Relaxed structures from a DFT study of Ce on Ge's site in GeSi (F-43m)

They can include metastable forms and reference structures, such as a clean host or a free molecule. Learned potentials proposed many of the starting structures, and made any amorphous part.

A periodic cell (CeGe26Si27, charge -1, net moment 1 μB), relaxed in DD-RSH-CAM with forces of up to 0.19 eV/Å left:
54
Lattice="-8.3202 0 8.3202 0 8.3202 8.3202 -8.3202 8.3202 0" pbc="T T T"
Ge -2.663 2.668 0.026
Ge -5.574 2.826 2.79
Ge -2.942 0.061 2.965
Si -6.951 7.003 4.111
Si -4.194 4.232 4.176
Si -9.735 9.773 4.182
Ge -11.074 5.532 5.545
Ge -0.066 5.493 5.488
Ge -5.577 5.633 5.546
Ge -8.345 8.346 5.536
Ge -5.532 11.059 5.538
Ge -8.386 2.782 5.602
Ge -2.8 2.842 5.569
Ge -5.633 0.118 5.657
Si -6.938 4.202 6.913
Si -9.712 6.95 6.931
Si -4.149 7.002 6.924
Si -6.941 9.713 6.932
Si -12.488 9.793 6.991
Si -9.746 12.543 6.999
Ce -7.818 15.664 8.045
Ge -8.329 5.557 8.326
Ge -11.103 8.338 8.313
Ge -5.547 8.347 8.339
Ge -8.33 11.106 8.315
Ge -5.408 13.717 8.32
Ge -5.586 2.821 8.361
Ge -2.802 5.627 8.378
Si -15.426 9.728 9.536
Si -9.719 4.187 9.726
Si -12.527 6.991 9.699
Si -6.94 6.955 9.708
Si -9.724 9.74 9.717
Si -4.176 9.751 9.739
Si -12.506 12.527 9.688
Si -6.98 12.531 9.712
Si -9.913 15.428 9.845
Ge -13.948 8.448 11.018
Ge -8.317 2.764 11.08
Ge -11.116 5.584 11.093
Ge -5.55 5.561 11.087
Ge -8.322 8.342 11.102
Ge -11.116 11.137 11.088
Ge -8.401 13.95 11.071
Si -9.74 7.003 12.502
Si -12.47 9.697 12.459
Si -6.987 9.779 12.499
Si -15.231 12.46 12.459
Si -9.687 12.499 12.475
Si -12.609 15.239 12.623
Ge -11.041 8.441 13.937
Si -14.374 14.373 14.332
Si -12.342 12.341 15.246
Si -9.479 9.582 15.449

A periodic cell (CeGe26Si27, charge -2, net moment 2 μB), relaxed in DD-RSH-CAM with forces of up to 0.14 eV/Å left:
54
Lattice="-8.3202 0 8.3202 0 8.3202 8.3202 -8.3202 8.3202 0" pbc="T T T"
Ge -2.68 2.68 0.043
Ge -5.588 2.83 2.79
Ge -0.014 2.766 2.769
Ge -2.904 0.029 2.933
Si -6.953 7.006 4.113
Si -4.184 4.229 4.175
Si -9.749 9.774 4.184
Ge -0.084 5.438 5.505
Ge -11.08 5.544 5.536
Ge -5.571 5.636 5.545
Ge -8.349 8.354 5.539
Ge -5.524 11.039 5.527
Ge -8.382 2.78 5.603
Ge -2.8 2.835 5.592
Ge -5.654 0.105 5.705
Si -6.934 4.205 6.918
Si -9.721 6.964 6.934
Si -4.138 6.997 6.931
Si -6.945 9.717 6.939
Si -12.513 9.798 6.981
Si -9.762 12.537 7.006
Ge -8.327 5.572 8.326
Ge -5.545 8.348 8.342
Ge -11.119 8.355 8.309
Ge -8.341 11.108 8.327
Ge -5.403 13.682 8.321
Ge -5.604 2.805 8.376
Ge -2.785 5.637 8.399
Si -15.483 9.72 9.523
Si -9.723 4.203 9.733
Si -12.551 6.994 9.678
Si -6.937 6.963 9.722
Si -9.728 9.73 9.724
Si -12.514 12.53 9.683
Si -6.985 12.541 9.711
Si -4.178 9.744 9.758
Si -9.823 15.482 9.764
Ge -13.972 8.452 11
Ge -11.129 5.608 11.083
Ge -5.549 5.559 11.102
Ge -8.319 8.347 11.122
Ge -11.118 11.139 11.091
Ge -8.407 13.968 11.059
Si -12.466 9.668 12.45
Si -9.726 6.983 12.515
Si -6.965 9.77 12.518
Si -15.238 12.446 12.466
Si -9.68 12.509 12.476
Si -12.618 15.263 12.628
Ge -11.02 8.438 13.947
Si -14.388 14.32 14.324
Si -12.344 12.336 15.229
Si -9.475 9.601 15.483
Ce -16.021 15.706 16.255

A periodic cell (CeGe26Si27, charge +2), relaxed in DD-RSH-CAM:
54
Lattice="-8.3202 0 8.3202 0 8.3202 8.3202 -8.3202 8.3202 0" pbc="T T T"
Ge -2.743 0.414 2.73
Ge -5.577 2.936 2.752
Ge -8.352 5.526 2.943
Si -4.149 4.264 4.151
Si -6.916 7.02 4.174
Si -9.618 9.877 4.252
Ge -5.229 0.12 5.239
Ge -8.246 2.639 5.646
Ge -2.746 2.939 5.578
Ge -11.021 5.499 5.595
Ge -5.555 5.578 5.556
Ge -8.326 8.35 5.567
Si -6.92 4.167 6.928
Si -9.684 6.953 6.946
Si -4.171 7.018 6.916
Si -12.39 9.751 6.894
Si -6.937 9.759 6.931
Si -9.65 12.607 7.012
Ge -5.645 2.627 8.252
Ge -11.012 2.782 8.284
Ge -8.309 5.541 8.313
Ge -13.847 5.631 8.291
Ge -11.072 8.338 8.31
Ge -5.571 8.35 8.317
Ge -8.329 11.114 8.334
Ge -2.946 5.517 8.359
Ce -8.505 15.477 8.468
Si -15.483 9.538 9.498
Si -4.263 9.877 9.611
Si -9.709 4.206 9.713
Si -12.482 7.012 9.717
Si -6.941 6.955 9.685
Si -9.708 9.729 9.713
Si -12.607 12.317 9.687
Si -7.007 12.605 9.657
Si -10.441 14.857 10.444
Ge -8.279 2.778 11.009
Ge -5.588 5.501 11.021
Ge -13.924 8.414 11.035
Ge -11.079 5.615 11.083
Ge -8.302 8.339 11.076
Ge -11.099 11.089 11.105
Si -12.254 15.083 12.258
Si -6.889 9.747 12.402
Si -9.713 7.015 12.485
Si -12.485 9.714 12.485
Si -15.241 12.478 12.47
Si -9.68 12.327 12.604
Ge -8.285 5.633 13.849
Ge -11.034 8.415 13.927
Ge -13.864 11.108 13.86
Si -14.897 15.364 14.903
Si -12.478 12.477 15.241
Si -9.502 9.555 15.48

A periodic cell (CeGe26Si27, charge +2, net moment 2 μB), relaxed in DD-RSH-CAM:
54
Lattice="-8.3202 0 8.3202 0 8.3202 8.3202 -8.3202 8.3202 0" pbc="T T T"
Ge -2.739 0.374 2.727
Ge -5.574 2.934 2.749
Ge -8.365 5.512 2.96
Si -4.146 4.262 4.148
Si -6.924 7.015 4.157
Si -9.628 9.872 4.229
Ge -5.242 0.1 5.251
Ge -2.745 2.937 5.576
Ge -11.037 5.492 5.58
Ge -5.553 5.612 5.555
Ge -8.332 8.37 5.559
Ge -8.265 2.654 5.652
Si -6.908 4.163 6.916
Si -9.691 6.933 6.934
Si -4.154 7.015 6.924
Si -12.406 9.75 6.893
Si -6.935 9.755 6.929
Si -9.663 12.608 6.997
Ge -5.653 2.64 8.272
Ge -11.005 2.803 8.273
Ge -13.821 5.622 8.291
Ge -8.305 5.551 8.31
Ge -11.068 8.355 8.3
Ge -5.564 8.369 8.325
Ge -8.323 11.137 8.327
Ge -2.964 5.499 8.368
Ce -8.505 15.432 8.475
Si -15.495 9.567 9.505
Si -4.238 9.872 9.622
Si -9.718 4.21 9.722
Si -6.928 6.935 9.693
Si -12.49 7.022 9.716
Si -9.703 9.731 9.709
Si -12.602 12.307 9.682
Si -6.995 12.606 9.67
Si -10.461 14.821 10.46
Ge -8.27 2.797 11.003
Ge -5.573 5.492 11.037
Ge -13.943 8.455 11.02
Ge -11.081 5.652 11.087
Ge -8.293 8.356 11.074
Ge -11.105 11.082 11.113
Si -12.258 15.097 12.261
Si -6.889 9.748 12.417
Si -9.711 7.025 12.494
Si -12.487 9.678 12.49
Si -15.262 12.469 12.475
Si -9.676 12.318 12.602
Ge -8.282 5.62 13.818
Ge -13.852 11.115 13.849
Ge -11.019 8.455 13.946
Si -14.862 15.297 14.865
Si -12.485 12.471 15.264
Si -9.507 9.584 15.491

A periodic cell (CeGe26Si27, charge -4, net moment 2 μB), relaxed in DD-RSH-CAM:
54
Lattice="-8.3202 0 8.3202 0 8.3202 8.3202 -8.3202 8.3202 0" pbc="T T T"
Ge -2.591 0.083 2.633
Ge -8.231 5.24 2.99
Si -4.174 4.234 4.112
Si -6.987 7.021 4.06
Si -9.672 9.803 4.096
Ge -5.45 0.055 5.432
Ge -2.72 2.853 5.495
Ge -5.562 5.649 5.488
Ge -8.326 8.38 5.505
Ge -11.105 5.559 5.55
Ge -8.302 2.664 5.652
Si -6.905 4.219 6.879
Si -9.692 6.987 6.906
Si -4.104 6.982 6.919
Si -6.902 9.739 6.899
Si -12.452 9.802 6.868
Si -9.641 12.566 6.852
Ge -5.522 2.814 8.298
Ge -8.308 5.571 8.296
Ge -11.089 8.372 8.27
Ge -5.5 8.36 8.31
Ge -8.3 11.128 8.259
Ge -11.068 13.796 8.253
Ce -8.694 15.687 9.121
Si -15.423 9.749 9.443
Si -6.934 12.591 9.599
Si -9.72 4.211 9.692
Si -12.513 7.015 9.658
Si -6.918 6.987 9.682
Si -9.689 9.751 9.669
Si -4.093 9.768 9.674
Si -12.45 12.488 9.723
Si -10.567 14.226 10.639
Ge -13.97 8.438 10.949
Ge -8.249 2.813 11.026
Ge -5.549 11.169 10.984
Ge -11.1 5.628 11.056
Ge -5.526 5.583 11.077
Ge -8.297 8.367 11.074
Ge -11.133 11.019 11.114
Si -6.898 9.8 12.433
Si -15.268 12.555 12.435
Si -12.352 15.312 12.358
Si -9.711 7.009 12.477
Si -12.523 9.633 12.481
Si -9.767 12.328 12.623
Ge -8.235 5.66 13.845
Ge -13.847 11.148 13.831
Ge -10.998 8.432 13.946
Si -15.255 15.514 15.194
Si -12.438 12.511 15.287
Si -9.423 9.524 15.531
Ge -13.886 13.977 16.515
Ge -10.993 11.057 16.561

A periodic cell (CeGe26Si27, charge -3, net moment 1 μB), relaxed in DD-RSH-CAM:
54
Lattice="-8.3202 0 8.3202 0 8.3202 8.3202 -8.3202 8.3202 0" pbc="T T T"
Ge -2.696 2.698 0.034
Ge -5.612 2.829 2.788
Ge -0.012 2.774 2.776
Ge -2.87 0.033 2.897
Si -6.958 6.999 4.12
Si -4.179 4.218 4.165
Si -9.756 9.79 4.189
Ge -5.567 5.623 5.544
Ge -8.356 8.36 5.543
Ge -5.513 11.02 5.516
Ge -8.409 13.721 5.522
Ge -2.799 2.841 5.612
Ge -5.655 0.106 5.724
Si -6.935 4.196 6.923
Si -9.729 6.968 6.939
Si -4.141 6.989 6.938
Si -6.95 9.724 6.946
Si -12.526 9.805 6.969
Si -9.768 12.538 7.01
Ge -8.336 5.565 8.33
Ge -11.128 8.372 8.307
Ge -5.548 8.351 8.349
Ge -8.354 11.109 8.338
Ge -5.409 13.666 8.331
Ge -5.61 2.792 8.389
Ge -2.774 5.642 8.412
Si -15.508 9.703 9.52
Si -9.74 4.206 9.745
Si -12.562 6.998 9.663
Si -6.943 6.96 9.729
Si -9.731 9.723 9.733
Si -12.516 12.535 9.68
Si -6.99 12.55 9.705
Si -9.769 15.512 9.713
Si -4.182 9.76 9.759
Ge -13.984 8.444 10.997
Ge -8.411 13.977 11.045
Ge -11.134 5.633 11.086
Ge -8.314 8.352 11.137
Ge -11.123 11.138 11.101
Ge -13.862 13.882 11.113
Si -12.462 9.638 12.449
Si -9.707 6.971 12.53
Si -6.955 9.764 12.537
Si -15.228 12.443 12.481
Si -9.668 12.515 12.473
Si -12.601 15.294 12.615
Ge -11.084 13.867 13.844
Ge -8.39 11.089 13.928
Ge -11.011 8.427 13.958
Si -14.389 14.286 14.321
Si -12.364 12.346 15.217
Si -9.481 9.6 15.505
Ce -15.952 15.727 16.157

A periodic cell (CeGe26Si27), relaxed in DD-RSH-CAM:
54
Lattice="-8.3202 0 8.3202 0 8.3202 8.3202 -8.3202 8.3202 0" pbc="T T T"
Ge -2.541 0.223 2.562
Ge -5.537 2.852 2.757
Ge -8.294 5.466 2.909
Si -4.138 4.238 4.136
Si -6.918 7.017 4.15
Si -9.629 9.817 4.175
Ge -5.299 0.042 5.311
Ge -2.752 2.859 5.537
Ge -5.548 5.567 5.537
Ge -8.291 2.665 5.645
Ge -11.068 5.554 5.55
Ge -8.322 8.352 5.553
Si -6.923 4.174 6.928
Si -9.698 6.957 6.935
Si -4.161 7.016 6.901
Si -12.454 9.751 6.89
Si -6.918 9.755 6.92
Si -9.637 12.553 6.929
Ge -5.62 2.682 8.299
Ge -11.057 2.813 8.268
Ge -2.882 5.487 8.265
Ge -13.87 5.636 8.267
Ge -8.308 5.56 8.313
Ge -11.09 8.355 8.296
Ge -5.549 8.351 8.323
Ge -8.319 11.107 8.319
Ce -8.594 15.634 8.686
Si -15.493 9.637 9.536
Si -4.169 9.805 9.642
Si -9.715 4.209 9.707
Si -12.502 7.014 9.7
Si -6.928 6.956 9.701
Si -9.705 9.725 9.707
Si -12.563 12.398 9.69
Si -6.939 12.549 9.652
Si -10.544 14.493 10.527
Ge -13.928 8.439 11.026
Ge -8.272 2.826 11.056
Ge -11.085 5.631 11.075
Ge -5.53 5.561 11.068
Ge -8.293 8.353 11.091
Ge -11.095 11.095 11.097
Si -12.238 15.216 12.248
Si -15.245 12.541 12.449
Si -9.711 7.016 12.49
Si -12.492 9.735 12.484
Si -6.888 9.743 12.464
Si -9.695 12.37 12.598
Ge -8.274 5.63 13.843
Ge -11.034 8.439 13.921
Ge -13.869 11.151 13.851
Si -15.069 15.407 15.032
Si -12.471 12.529 15.242
Si -9.534 9.601 15.503

A periodic cell (CeGe26Si27, net moment 2 μB), relaxed in DD-RSH-CAM with forces of up to 0.17 eV/Å left:
54
Lattice="-8.3202 0 8.3202 0 8.3202 8.3202 -8.3202 8.3202 0" pbc="T T T"
Ge -2.613 0.226 2.624
Ge -5.536 2.864 2.746
Ge -8.309 5.451 2.935
Si -4.144 4.249 4.141
Si -6.924 7.021 4.14
Si -9.624 9.832 4.168
Ge -5.291 0.088 5.302
Ge -2.739 2.873 5.532
Ge -5.548 5.595 5.539
Ge -8.325 8.358 5.547
Ge -11.068 5.535 5.57
Ge -8.285 2.664 5.656
Si -6.914 4.183 6.919
Si -9.695 6.96 6.934
Si -4.147 7.021 6.91
Si -12.434 9.771 6.895
Si -6.917 9.753 6.916
Si -9.65 12.563 6.941
Ge -5.629 2.683 8.293
Ge -11.029 2.809 8.264
Ge -2.91 5.473 8.291
Ge -13.851 5.63 8.279
Ge -8.307 5.558 8.31
Ge -11.085 8.358 8.299
Ge -5.547 8.356 8.321
Ge -8.316 11.112 8.315
Ce -8.573 15.523 8.627
Si -15.477 9.632 9.519
Si -4.17 9.819 9.635
Si -9.719 4.22 9.712
Si -12.502 7.027 9.707
Si -6.929 6.96 9.695
Si -9.708 9.742 9.709
Si -12.584 12.381 9.69
Si -6.949 12.556 9.662
Si -10.55 14.527 10.54
Ge -8.261 2.825 11.028
Ge -13.939 8.456 11.016
Ge -5.556 5.544 11.07
Ge -11.089 5.64 11.078
Ge -8.298 8.356 11.084
Ge -11.106 11.099 11.11
Si -12.266 15.2 12.276
Si -6.896 9.76 12.445
Si -9.719 7.028 12.49
Si -12.491 9.708 12.484
Si -15.26 12.519 12.469
Si -9.686 12.355 12.614
Ge -8.285 5.635 13.836
Ge -13.859 11.138 13.848
Ge -11.025 8.455 13.931
Si -14.963 15.353 14.945
Si -12.479 12.506 15.261
Si -9.522 9.599 15.491

A periodic cell (CeGe26Si27, charge -1, net moment 1 μB), relaxed in HSE06:
54
Lattice="-8.3202 0 8.3202 0 8.3202 8.3202 -8.3202 8.3202 0" pbc="T T T"
Ge -2.661 0.121 2.683
Ge -5.534 2.83 2.746
Ge -8.312 5.414 2.903
Si -4.144 4.224 4.134
Si -6.945 6.992 4.128
Si -9.649 9.792 4.143
Ge -5.378 0.038 5.394
Ge -2.743 2.836 5.522
Ge -5.553 5.579 5.524
Ge -8.334 8.344 5.54
Ge -8.294 2.679 5.64
Ge -11.094 5.536 5.561
Si -6.913 4.18 6.925
Si -9.711 6.949 6.93
Si -4.149 6.993 6.901
Si -6.916 9.734 6.912
Si -12.466 9.77 6.898
Si -9.64 12.538 6.894
Ge -2.817 5.504 8.246
Ge -11.055 2.787 8.269
Ge -8.311 5.559 8.312
Ge -5.538 8.34 8.321
Ge -11.1 8.357 8.291
Ge -13.879 11.081 8.329
Ge -8.319 11.1 8.303
Ce -8.61 15.683 8.843
Si -15.411 9.713 9.538
Si -9.722 4.2 9.704
Si -12.515 7.004 9.685
Si -6.926 6.952 9.706
Si -9.708 9.722 9.703
Si -4.149 9.774 9.665
Si -12.491 12.466 9.715
Si -6.934 12.525 9.661
Si -10.608 14.387 10.57
Ge -8.273 2.817 11.049
Ge -13.937 8.429 11.019
Ge -11.095 5.625 11.068
Ge -5.54 5.558 11.092
Ge -8.298 8.35 11.091
Ge -11.107 11.066 11.112
Si -15.273 12.526 12.448
Si -12.335 15.25 12.351
Si -9.715 7.001 12.487
Si -12.505 9.693 12.488
Si -6.894 9.746 12.466
Si -9.708 12.36 12.601
Ge -8.263 5.622 13.833
Ge -13.871 11.139 13.842
Ge -11.036 8.429 13.918
Si -15.14 15.415 15.077
Si -12.485 12.505 15.271
Si -9.536 9.61 15.465
Ge -13.888 13.946 16.572

A periodic cell (CeGe26Si27, charge -1, net moment 1 μB), relaxed in DD-RSH-CAM with forces of up to 0.21 eV/Å left:
54
Lattice="-8.3202 0 8.3202 0 8.3202 8.3202 -8.3202 8.3202 0" pbc="T T T"
Ge -2.645 0.117 2.67
Ge -5.531 2.835 2.741
Ge -8.315 5.407 2.913
Si -4.144 4.228 4.133
Si -6.949 6.995 4.124
Si -9.648 9.791 4.144
Ge -5.364 0.053 5.383
Ge -2.739 2.843 5.52
Ge -5.551 5.585 5.521
Ge -8.334 8.344 5.541
Ge -8.289 2.675 5.647
Ge -11.098 5.535 5.562
Si -6.91 4.186 6.923
Si -9.71 6.948 6.929
Si -4.147 6.997 6.904
Si -6.918 9.734 6.913
Si -12.46 9.78 6.899
Si -9.637 12.544 6.897
Ge -2.825 5.497 8.249
Ge -11.051 2.782 8.27
Ge -8.311 5.557 8.313
Ge -5.539 8.341 8.321
Ge -11.099 8.358 8.289
Ge -13.886 11.077 8.331
Ge -8.32 11.101 8.304
Ce -8.613 15.647 8.835
Si -15.429 9.702 9.522
Si -9.724 4.201 9.705
Si -12.516 7.008 9.684
Si -6.926 6.951 9.705
Si -9.708 9.722 9.703
Si -4.148 9.77 9.665
Si -12.499 12.462 9.721
Si -6.938 12.529 9.661
Si -10.619 14.37 10.582
Ge -8.274 2.812 11.045
Ge -13.946 8.434 11.011
Ge -11.096 5.63 11.067
Ge -5.542 5.561 11.097
Ge -8.296 8.35 11.091
Ge -11.109 11.062 11.114
Si -12.33 15.255 12.348
Si -15.276 12.526 12.449
Si -9.715 7.005 12.489
Si -12.509 9.689 12.489
Si -6.893 9.752 12.46
Si -9.712 12.351 12.61
Ge -8.26 5.631 13.837
Ge -13.873 11.139 13.842
Ge -11.031 8.436 13.925
Si -15.127 15.43 15.068
Si -12.487 12.502 15.274
Si -9.521 9.602 15.478
Ge -13.891 13.951 16.571
